formula & symmetry & system & method & remark & result & experimental value \\
\hline
ReLiN$_2$ & P6$_3$/mmc, No. 194 & - & r²SCAN & - & bulk modulus B 202 GPa & - \\
425 °C-annealed MoS$_2$ with a WS$_2$ content of 50% and niobium doping of 10^20.63 cm⁻³ (growth conditions: 900 °C, anion share 0.85, 10^−3.5 bar hydrogen) & - & - & HSE06 defect energies in mass action & hydrogen from H2 or its compound with the anion, whichever gives it the lower chemical potential & log10 of the hole concentration in cm⁻³ 20.63; log10 of the solid solubility limit in atoms/cm³ 20.52; chemical-potential supersaturation 0.0681 eV & - \\
GaNiCoGe & P2$_1$, No. 4 & - & r²SCAN & the magnetic order is undecided & magnetization M 0.00 μB/atom & - \\
Mo$_9$Ge & P4/nmm, No. 129 & - & r²SCAN & - & magnetization M 0.00 μB/atom & - \\
Ba2CdTeO6 & Fm-3m & - & r2SCAN+rVV10 & - & volumetric mass density 7.00 g cm⁻³; energy relative to the most stable decomposition products -90 meV/atom; cohesive energy 4.79 eV/atom & - \\
NaScTe2 & R-3m & Sb on Te's site & the study of a defect (r2SCAN+rVV10, against HSE06's band edges) & - & defect formation energy at mid-gap under the most favorable growth conditions 0.58 eV & - \\
ZnCuNb$_2$Ti$_2$ & Pmma, No. 51 & - & r²SCAN & - & average volume per atom 15.9 A^3/atom & - \\
LaF3 & P-3c1 & - & r2SCAN+rVV10 & - & average volume per atom 13.5 A^3/atom & volume 13.74 Å³/atom (diffraction) \\
Cu2GaAl2 & P-3m1 & (10-10) surface & r²SCAN & - & surface energy per unit area 1.00 J/m² & - \\
Zn$_2$HgF$_6$ & P-31m, No. 162 & - & r2SCAN+rVV10, averaged at 300 K & - & mean hole effective mass m$_h$* 2.57 m_e & - \\
orthorhombic perovskite HfSrO$_3$ & Pnma, No. 62 & - & r²SCAN & - & volumetric mass density 7.64 g cm⁻³; energy relative to the most stable decomposition products -49 meV/atom; cohesive energy 6.99 eV/atom & density 7.6 g/cm³ (orthorhombic perovskite) \\
B2 OsZr & - & - & PBE & - & heat of formation -0.54 eV/atom & - \\
SmRbO$_2$ & R-3m, No. 166 & - & r²SCAN & - & heat of formation -2.86 eV/atom & - \\
Tl2SnCl6 & Fm-3m & - & HSE06 & - & calculated smallest direct band-gap energy E$_g$,dir 3.70 eV & - \\
SnAu$_5$ (11-20) & P-62m, No. 189 & - & r²SCAN & - & surface energy per unit area 0.63 J/m² & - \\
Mn$_2$Sr$_2$O$_5$ & Pbam, No. 55 & - & r2SCANh & - & calculated smallest direct band-gap energy E$_g$,dir 2.69 eV; volumetric mass density 5.42 g cm⁻³ & - \\
fluorite-type CoSi2 & Fm-3m & - & PBE & - & volumetric mass density 4.97 g cm⁻³; energy relative to the most stable decomposition products -65 meV/atom; cohesive energy 5.18 eV/atom; D(E$_F$) 0.35 per eV per atom & density 4.94 g/cm³ (cubic, theoretical density), cohesive energy 341.1 kcal/mol (latent heat of sublimation) \\
Mg$_2$LiNaCl$_6$ & C2/m, No. 12 & - & r2SCAN+rVV10 & - & magnetization M 0.00 μB/atom & - \\
PdCs$_2$As$_2$ & Cmcm, No. 63 & - & r2SCAN+rVV10 & - & calculated band gap 0.98 eV & - \\
full-Heusler AlMnNi$_2$ & - & - & r²SCAN & - & heat of formation -0.50 eV/atom & AlMnNi2 (alloy, Pm-3m): formation enthalpy -128 kJ/mol (high-temperature direct reaction calorimetry) \\
InP: the InP(110) surface with 2 O, 1 Si and 2 H added, structure 16cd5a & - & - & our DFT code (PBEsol) & - & net change in energy since the start -3.18 eV & - \\
GeHCl$_2$I & - & - & Quantum ESPRESSO (B86bPBE-XDM) & - & lattice energy of the crystal (U$_L$) 60.9 kJ/mol & - \\
MoS$_2$ with 10^19.4 niobium dopant atoms per cubic centimetre, synthesized at 1100 °C with the anion share set to 0.9 & - & - & our DFT code (r2SCAN) & - & log10 of the hole concentration in cm⁻³ 18.90; acceptor binding energy 0.0980 eV; log10 of the solid solubility limit in atoms/cm³ 20.89; chemical-potential supersaturation -0.954 eV & - \\
Hf$_2$NiS$_6$ & P-3m1, No. 164 & - & HSE06 & - & calculated smallest direct band-gap energy E$_g$,dir 0.80 eV & - \\
CuCaSb & P6$_3$/mmc, No. 194 & - & PBE & - & average volume per atom 23.7 A^3/atom & volume 23.29 Å³/atom (diffraction) \\
0.5-micrometre layer of Ga$_4$As$_3$P containing 1 × 10¹⁵ dopant atoms per cubic centimetre & - & - & PBE phonon scattering with HSE06-matched bands in an energy-diffusion equation & - & drift velocity of electrons at the breakdown electric field 0.557 10⁷ cm/s & - \\
CrUO5(SO4) & P-1 & (100) surface & r2SCAN+rVV10 & - & ionisation potential from a semi-local functional 8.96 eV; χ (semilocal DFT) 6.58 eV & - \\
AlYSi$_2$ (10-12) & P-3m1, No. 164 & - & PET-MAD & - & H$_2$ dissociation TS energy from a machine-learning potential on structures it optimized 0.32 eV; MLIP molecular adsorption energy of H$_2$ (MLIP-relaxed structures) -0.20 eV; co-adsorption energy of neighbouring H$_2$ fragments from a machine-learning interatomic potential at its own optimised geometries -1.14 eV & - \\
KSbP$_2$O$_8$ & R-3, No. 148 & - & r²SCAN & - & average volume per atom 14.0 A^3/atom & - \\
Si: the Si(001) surface with 1 N, 3 P and 2 H added, and 3 Si removed, structure 3996a7 & - & - & our DFT code (PBEsol) & - & net change in energy since the start 0.11 eV & - \\
SrSiN2 & P21/c & neutral N vacancy, N-rich & r²SCAN & - & formation energy 4.69 eV & - \\
AlZn$_2$CuTe$_4$ & Pnma, No. 62 & antimony-for-tellurium substitution & the study of a defect (r2SCAN+rVV10, against HSE06's band edges, with one trapped carrier's self-interaction removed) & - & defect formation energy at mid-gap under the most favorable growth conditions 0.47 eV; peak position of the acceptor luminescence band 1.69 eV & - \\